DFT results

Compound & Space group & Case & Theory & Result & expt. \\
\hline
Al2Se3 & Cc & interstitial H, in the growth that favours it most & r2SCAN+rVV10 with HSE06 band edges & formation energy with the Fermi level at midgap 1.50 eV & - \\
(011) Ba₂P₂TeO₉ surface & #2 & terminated by O over O and Te, from the bulk band edges & DFT-HSE06 & E_vac − E_CBM 2.20 eV & - \\
tetragonal Ni₃P & - & - & DFT-r2SCAN & volume 10.6 Å^3/atom & volume = 10.98 Å³/atom (diffraction) \\
NiPd₂Te₆ & #162 & - & r2SCAN+rVV10 & formation enthalpy -0.31 eV atom⁻¹ & - \\